Computed values

PET-OMat-S (machine-learned potential) gives Li3AgSc8Ni4 [I4/mmm] (remark: without LO-TO splitting) a top optical phonon of 351 cm-1.
PBEsol predicts that rubidium fluoride [Fm-3m] (on the lattice of CsF) (remark: without LO-TO splitting) has a top optical phonon of 72 cm-1. Measurements on unstrained RbF (Fm-3m) find a highest zone-centre phonon of 156 cm⁻¹ (far-infrared reflection).
PET-OMAD-S (machine-learned potential) predicts that Ta2NbW2Mo4 [C2/m] (remark: without LO-TO splitting) has a top optical phonon of 250 cm-1.
AM05 gives Y3PSb2 [P-3m1] (remark: without LO-TO splitting) a top optical phonon of 264 cm-1.
PET-OMat-S (machine-learned potential) predicts that CdGaBiSe [R3m] (remark: without LO-TO splitting) has a top optical phonon of 204 cm-1.
PBEsol predicts that Ti7Cr [I4/mmm] (remark: without LO-TO splitting) has a top optical phonon of 268 cm-1.
PET-OMat-S (machine-learned potential) predicts that Cr3Al2B2 [Cmmm] (remark: not the ground state; without LO-TO splitting) has a top optical phonon of 874 cm-1.
MACE-MPA-0+D3(BJ) (machine-learned potential) predicts that MgZnGeO4 [Cm] (remark: without LO-TO splitting) has a top optical phonon of 701 cm-1.
CHGNet 0.3.0+D3(BJ) (machine-learned potential) predicts that magnesium antimonate [C2/m] (remark: without LO-TO splitting) has a top optical phonon of 766 cm-1.
SevenNet-0 (machine-learned potential) gives PbZn2O3 [Immm] (remark: without LO-TO splitting) a top optical phonon of 476 cm-1.
PBEsol predicts that B2In3N4P [I-4m2] (remark: without LO-TO splitting) has a top optical phonon of 802 cm-1.
MACE-MPA-0 (machine-learned potential) gives Sr3Sb2P [P-62m] (remark: without LO-TO splitting) a top optical phonon of 276 cm-1.